{"formula": "Rh₅RuAl₆", "sg": "Cmmm, orthorhombic", "xc": "PBEsol", "computed VBM–CBM gap [eV]": 0.0}
{"formula": "Sn₂S₃Se", "sg": "C2/m, monoclinic", "case": "ε_biax = -1% in the (001) plane", "xc": "HSE06+D3(BJ)", "computed VBM–CBM gap [eV]": 1.4}
{"formula": "In4Se3S2", "sg": "C2/m", "xc": "HSE06", "computed VBM–CBM gap [eV]": 0.0}
{"formula": "KLuTe₂", "sg": "R-3m, rhombohedral", "xc": "r2SCAN", "computed VBM–CBM gap [eV]": 1.7}
{"formula": "Al₃B₃N₃SbP₂", "sg": "P31m, trigonal", "case": "ε_biax = +0.75% in the (0001) plane", "xc": "evGW0@PBEsol", "computed VBM–CBM gap [eV]": 1.4}
{"formula": "SnO", "sg": "Pmn2₁, orthorhombic", "case": "+2.25% shear, axes [100] and [001]", "lab value": "unstrained SnO (P4/nmm): band gap 0.7 eV", "xc": "HSE06+D3(BJ)", "computed VBM–CBM gap [eV]": 2.1}
{"formula": "MgCd₂ZnTe₄", "sg": "R3m, rhombohedral", "case": "R3m ordering, 30% unlike pairs", "xc": "HSE06", "computed VBM–CBM gap [eV]": 1.8}
{"formula": "C₂H₅N₃O₃", "sg": "Cc, monoclinic", "case": "external pressure of 2 GPa", "xc": "HISS", "computed VBM–CBM gap [eV]": 5.2}
{"formula": "RhCo₃Al₄", "sg": "P4/mmm, tetragonal", "case": "+0.75% [001] uniaxial strain", "xc": "SOGGA", "computed VBM–CBM gap [eV]": 0.0}
{"formula": "CaCd", "sg": "Pnma", "xc": "WC", "computed VBM–CBM gap [eV]": 0.0}
{"formula": "In₆TaVO₈", "sg": "Pmm2, orthorhombic", "case": "ε_biax = +0.8% in the (001) plane", "xc": "PBEsol+DMFT", "computed VBM–CBM gap [eV]": 1.1}
{"formula": "TiMo₃N₄", "sg": "P2/m, monoclinic", "xc": "r2SCAN", "computed VBM–CBM gap [eV]": 0.0}
{"formula": "HfTiZr₂O₂", "sg": "Pm, monoclinic", "case": "Pm ordering, 46% unlike pairs", "xc": "HSE06", "computed VBM–CBM gap [eV]": 0.0}
{"formula": "Ag₃AsO₄", "sg": "R3c, rhombohedral", "lab value": "Ag3AsO4 (P-43n): band gap 1.55 eV (powder, diffuse reflectance)", "xc": "CAM-B3LYP", "computed VBM–CBM gap [eV]": 4.5}
{"formula": "W₃S₂Se₄", "sg": "P3m1, trigonal", "xc": "HSE06+D3(BJ)", "computed VBM–CBM gap [eV]": 1.1}
{"formula": "LiYBr₄", "sg": "P2/m, monoclinic", "xc": "HSE06+D3", "computed VBM–CBM gap [eV]": 4.3}
{"formula": "Al₂B₄SbPAs₄", "sg": "Cm, monoclinic", "xc": "HSE06", "computed VBM–CBM gap [eV]": 0.8}
{"formula": "CsKCa₂Sb₂", "sg": "P4mm, tetragonal", "case": "in the unit cell of CsKCa₂Bi₂", "xc": "HSE06", "computed VBM–CBM gap [eV]": 1.9}
{"formula": "Ti₃Au₃Zn₃Al₂Ga", "sg": "P-1, triclinic", "case": "P-1 ordering, 44% unlike pairs", "xc": "HSE06", "computed VBM–CBM gap [eV]": 0.0}
{"formula": "Ge3Si3N8", "sg": "R3", "case": "+1.5% biaxial strain in the (0001) plane", "xc": "AM05", "computed VBM–CBM gap [eV]": 2.7}
{"formula": "Cd₃HgS₃Se", "sg": "P4/mmm, tetragonal", "xc": "HSEsol", "computed VBM–CBM gap [eV]": 0.0}
{"formula": "monoclinic Cu2SiS3", "sg": "Cc", "case": "at 5 GPa", "lab value": "Cu2SiS3 (Cc) at ambient pressure: band gap 2.56 eV (powder)", "xc": "r2SCAN", "computed VBM–CBM gap [eV]": 1.8}
{"formula": "HfTi₂N₃", "sg": "C2/m, monoclinic", "case": "ε_biax = +1% in the (010) plane", "xc": "SCAN", "computed VBM–CBM gap [eV]": 0.0}
{"formula": "InGa₄P₂As₃", "sg": "Imm2, orthorhombic", "case": "ε_biax = -1.5% in the (001) plane", "xc": "HSE06", "computed VBM–CBM gap [eV]": 1.5}
{"formula": "V₂Fe", "sg": "I4/mmm, tetragonal", "xc": "r2SCAN", "remark": "doubtful", "computed VBM–CBM gap [eV]": 0.0}
{"formula": "Rb4KNaBi2", "sg": "P-6m2", "xc": "r2SCAN", "computed VBM–CBM gap [eV]": 0.2}
{"formula": "CsNiRhCl₆", "sg": "P-31m, trigonal", "case": "+1.5% shear, axes [11-20] and [1-100]", "xc": "r2SCAN", "computed VBM–CBM gap [eV]": 0.0}
{"formula": "NaBaVF6", "sg": "P312", "xc": "r2SCAN", "computed VBM–CBM gap [eV]": 1.1}
{"formula": "Rb₂LaYO₄", "sg": "P2/m, monoclinic", "xc": "PBEsol", "computed VBM–CBM gap [eV]": 3.1}
{"formula": "Cr₃PtN", "sg": "P-4m2, tetragonal", "xc": "HSE06", "computed VBM–CBM gap [eV]": 0.0}
{"formula": "LuMn2Sn2", "sg": "I4/mmm", "case": "-3% biaxial strain in the (100) plane", "xc": "HISS", "remark": "not the ground state", "computed VBM–CBM gap [eV]": 0.0}
{"formula": "S", "sg": "P3₂21, trigonal", "case": "external pressure of 0.5 GPa", "lab value": "S (Fddd) at ambient pressure: band gap 2.5 eV", "xc": "GW (G0W0 from PBE)", "computed VBM–CBM gap [eV]": 3.5}